Simulation summary

We ran rev-vdW-DF2 on triclinic PN$_{2}$Cl$_{5}$ [#1] and found that its V/N is 26.7 Å³/atom.
When orthorhombic ordered PbSe$_{0.25}$S$_{0.75}$ [#65] is calculated with DFT-r2SCAN, the heat of formation is -0.67 eV per atom.
When cubic Rh$_{6}$Sc$_{2}$B [#225] is calculated with DFT-HSE06, the computed band-gap energy is 0.00 eV.
When tetragonal PdCo$_{2}$GeSi$_{2}$ [#123] (under 12 GPa) is calculated with optB86b-vdW, the V/N is 11.7 Å³/atom.
We ran PET-OMat-S (machine-learned potential) on tetragonal Al$_{2}$NiIr$_{2}$MnSc$_{2}$ [#115] and found that its lowest zone-center optical phonon frequency (negative if imaginary) is 92.09 cm^-1.
We ran DFT-HSE06 on triclinic ordered Pb$_{2}$Cu$_{2}$Te$_{0.5}$S$_{0.5}$Se$_{2}$ [#2] and found that its computed band-gap energy is 0.42 eV.
We ran PET-OMat-S (machine-learned potential) on orthorhombic Ge$_{3}$SeTe$_{2}$ [#59] (uniaxial strain ∥ [100]: +2.4%) and found that its strain energy per atom is 2.266 meV/atom and its uniaxial stress σ (positive in tension) is 1.173 GPa.
We ran DFT-PBEsol on tetragonal CuMnAl$_{4}$ [#123] (constrained to the Ti$_{4}$MnCu lattice) and found that its total magnetic moment per atom is 0.28 μ_B/atom.
When C12H11Cl3CoN6 [P-1] (at 2 GPa) is calculated with PBEsol+DMFT, the maximum dynamically screened moment of a d shell in the paramagnetic state is 2.826 Bohr magnetons and the maximum instantaneous local moment of a d shell is 2.860 Bohr magnetons.
We ran DFT-PBEsol on tetragonal AlW$_{2}$Nb [#141] and found that its mean density of states in a window of roughly ±0.4 eV centred on E$_{F}$ is 0.837 states/eV per atom, its isotropic shear modulus μ (Hill approximation) is 61.33 GPa, its VRH Young's modulus is 168.3 GPa, its highest Γ-point phonon frequency of the simulation cell is 310.8 cm^-1, its relative energy E$_{rel}$ (reference: I4/mmm ordering) is -15.26 meV/atom and its Poisson's ratio ν$_{H}$ in the Hill approximation is 0.372.
When K6Fe2O5 [Cm] (+0.8% uniaxial strain along [001]) is calculated with DFT-HSE06, the computed E$_{g}$^dir is 2.857 eV and the uniaxial stress σ (positive in tension) is 0.262 GPa.
When tetragonal CrUBa$_{2}$O$_{6}$ [#123] (P4/mmm ordering, 67% unlike pairs) is calculated with M06-SX, the computed band-gap energy is 3.62 eV.
We ran rVV10 on cubic Kr [#225] (under 6 GPa) and found that its computed E$_{g}$^dir is 7.287 eV. Experiment gives Kr (solid, Fm-3m) at ambient pressure a band gap of 11.6 eV (single crystal).
We ran MACE-MPA-0 (machine-learned potential) on ZrMnGaC [P-6m2] and found that its heat of formation is -0.36 eV per atom.
When AuAlSe2 [I-42d] is calculated with DFT-HSE06, the V/N is 24.2 Å³/atom.
We ran optPBE-vdW on L12 Pd$_{3}$Ti [#221] (biaxial ε$_{∥}$ = -2%, (111) plane) and found that its mean density of states in a window of roughly ±0.2 eV centred on E$_{F}$ is 0.639 states/eV per atom, its ⟨v$_{F}$⟩ is 2.036 10⁵ m/s, its strain energy per atom is 14.70 meV/atom and its mean biaxial stress (tension positive) is -8.027 GPa.
When rhombohedral Ru$_{5}$Ta$_{2}$ [#166] is calculated with PET-OMAD-S (machine-learned potential), the bulk modulus B$_{0}$ is 272 GPa.
When monoclinic Pt$_{3}$ZrGe$_{4}$ [#6] is calculated with optPBE-vdW (remark: doubtful: it includes the strain energy of another functional's geometry), the heat of formation is -0.42 eV per atom.
We ran PET-OMat-S (machine-learned potential) on hexagonal Ni$_{2}$IrPdGe$_{2}$ [#187] and found that its heat of formation is -0.19 eV per atom.
We ran DFT-r2SCAN on monoclinic RuMnSi$_{2}$ [#4] and found that its total magnetic moment per atom is 0.63 μ_B/atom.
When beta-tin Si [#141] is calculated with r2SCAN+rVV10, the mean density of states in a window of roughly ±0.4 eV centred on E$_{F}$ is 0.335 states/eV per atom and the energy per atom referenced to the Pm$\bar{3}$m structure is -45.22 meV/atom.
We ran DFT-PBEsol on orthorhombic In$_{2}$Fe [#70] (remark: not the ground state) and found that its total magnetic moment per atom is 0.61 μ_B/atom.
We ran DD-RSH-CAM on orthorhombic ordered RbTa$_{0.5}$Nb$_{0.5}$O$_{3}$ [#44] (sheared by +3.38% between the [010] and [100] axes) and found that its computed band-gap energy is 4.77 eV.
When alpha-AgGaO2 [R-3m] is calculated with SCAN0, the computed E$_{g}$^dir is 4.649 eV. In experiments on AgGaO2 (β, Pna21), the band gap is 2.1 eV.
When rhombohedral ordered Mg$_{0.5}$Zn$_{0.5}$Se$_{0.5}$Te$_{0.5}$ [#160] is calculated with PET-MAD-S 1.6 (machine-learned potential), the V/N is 27.8 Å³/atom.
We ran PBEsol+DMFT on monoclinic Ta$_{2}$CrSe$_{4}$ [#12] (constrained to the HfTa$_{2}$Se$_{4}$ lattice) and found that its maximum dynamically screened moment of a d shell in the paramagnetic state is 4.170 Bohr magnetons and its maximum instantaneous local moment of a d shell is 4.279 Bohr magnetons.
When rhombohedral Cr$_{9}$W$_{4}$ [#166] is calculated with MACE-MPA-0 (machine-learned potential), the isotropic shear modulus μ (Hill approximation) is 85.27 GPa, the VRH Young's modulus is 223.3 GPa, the elastic stiffness constant C$_{11}$ is 318.4 GPa, the elastic stiffness constant C$_{12}$ is 144.8 GPa, the elastic stiffness constant C$_{13}$ is 128.6 GPa and the elastic stiffness constant C$_{33}$ is 317.8 GPa.
We ran PBEsol+DMFT on a 2D sheet of NbSe$_{2}$Cl$_{2}$ (uniaxially strained in-plane by -2%, normal to a shortest lattice vector) and found that its maximum dynamically screened moment of a d shell in the paramagnetic state is 0.067 Bohr magnetons and its maximum instantaneous local moment of a d shell is 1.578 Bohr magnetons.
We ran DFT-HSE06 on SnGeO3 [Cmcm] and found that its computed E$_{g}$^dir is 1.119 eV.
When orthorhombic AgAuSc$_{2}$ [#51] is calculated with DFT-r2SCAN, the V/N is 20.4 Å³/atom.
We ran DFT-r2SCAN on RuSb [Pnma] (+2.4% biaxial strain in the (010) plane) and found that its cell parameter a is 6.017 Å, its unit-cell parameter b is 3.660 Å, its lattice constant c is 6.751 Å, its theoretical density is 9.956 g/cm³, its average nearest-neighbor distance ⟨d$_{NN}$⟩ is 2.631 Å and its distance from antimony to the closest atom in its first coordination shell is 2.631 Å. Experimentally, RuSb (Pnma) has a = 5.961, b = 3.702, c = 6.58 Å (diffraction, on the paper's own axes).
We ran DFT (LDA) on monoclinic ordered Ge$_{0.75}$Si$_{0.25}$ [#11] ((001) in-plane biaxial strain of +2%, no out-of-plane cell relaxation) (remark: without LO-TO splitting) and found that its highest phonon wavenumber at q = 0 (without LO–TO splitting) is 452 cm^-1.